Computed values

GeSb2Te4 (R-3m) by PET-OMat-S (machine-learned potential) => mean atomic volume 30.0 Å³ per atom
LaScBi2Al4O12 (P-42m, tetragonal) by SevenNet-0+D3(BJ) (machine-learned potential) => mean atomic volume 10.4 Å³ per atom
SnSSe (Cm) by PBE+D3(BJ) => mean atomic volume 24.1 Å³ per atom
ordered NbWS1.5Se2Te0.5 (Cm, monoclinic) by DFT (LDA) => mean atomic volume 20.1 Å³ per atom
Ga3AlP2As2 (Pm) by GFN1-xTB (tight binding) => mean atomic volume 22.7 Å³ per atom
Cs2InBiBr4Cl2 (I4/mmm) by PET-OMat-S (machine-learned potential) => mean atomic volume 41.4 Å³ per atom
hexagonal GaP by DFT-PBE => mean atomic volume 20.8 Å³ per atom; vs measured: GaP (F-43m): volume = 20.24 Å³/atom (diffraction)
C2Si3 (Cm, monoclinic) by DFT-PBE => mean atomic volume 11.9 Å³ per atom